Computed values

- (0 0 1) Cd2HgMgS4 surface [I-42m, No. 121]: r2SCAN+rVV10 E_surf 0.75 J m⁻²
- 2Ha-Se2Ta: r²SCAN formation energy from the elements -0.94 eV atom⁻¹
- (3 3 1) L21 AlRu2Ta surface: r²SCAN work function φ 4.45 eV
- B4GeO7 [Pmn21, No. 31]: HSE average volume per atom 8.3 Å³/atom
- Li3Sb3SeSnTe6 [R3, No. 146]: r²SCAN bulk modulus K 24 GPa
- Be2HgTe3 [Fdd2, No. 43], temperature: 900, bands: hse06, carriers: holes, doping: 19: AMSET without the carriers' screening of phonons (r2SCAN's bands fitted to HSE06's, with spin-orbit coupling) AMSET-predicted Seebeck coefficient α at nh = 10¹⁹ cm⁻³ and T = 900 K 394 uV/K, peak thermoelectric power factor (PF) for holes calculated with AMSET at 900 K 11.4 μW/(cm K²), maximum p-type power factor along the best axis at 900 K from AMSET 14.9 μW/(cm K²), best-to-worst-axis S²σ ratio at 900 K from AMSET, at the hole concentration that maximises the best-axis S²σ 2.1, p-type zT_max at 900 K for an assumed κ_lat 0.70
- Ba2NiO6W [Fm-3m, No. 225]: r2SCAN+U highest Γ-point phonon frequency without LO–TO splitting 814 cm⁻¹, relative contribution of the strongest band to the total infrared intensity 48 %, IR intensity of the strongest mode 4929 km/mol per formula unit, total IR intensity per unit volume 77.50 km/mol per Å³, frequency ω of the phonon with the highest infrared intensity 317 cm⁻¹; vs experiment: highest zone-centre phonon = 816 cm⁻¹ (powder, Raman)
- Ca6O12Pd3Rh [P-1, No. 2]: r²SCAN shear modulus μ 50 GPa, Young's modulus 130 GPa
- Ga11O48Ti2V11 [P1, No. 1]: r²SCAN formation energy from the elements -2.38 eV atom⁻¹
- Pr2Fe2O3Te2 [I4/mmm], (103) surface: r²SCAN E_surf 0.74 J m⁻²
- (3 0 1) O9Ti3Y2 surface [Pnma, No. 62]: r²SCAN E_surf 1.30 J m⁻²
- Ge3SiTe6 [P1]: r2SCAN+rVV10 magnetic moment per atom 0.00 Bohr magnetons per atom
- (11-20) AlO6SbSn surface [P312, No. 149]: r²SCAN E_surf 1.58 J m⁻²
- NaAcS2 [R-3m], (0001) surface: r2SCAN+rVV10 valence band maximum below the vacuum level 4.32 eV
- LiIn3As2Se2 [P-4m2]: r2SCAN+rVV10 density ρ 5.08 g/cc, energy above the convex hull of competing phases 6 meV/atom, cohesive energy of the solid 3.32 eV atom⁻¹
- (0001) AsKZn surface [P-6m2, No. 187]: r2SCAN+rVV10 (remark: may be polar) E_surf 0.92 J m⁻²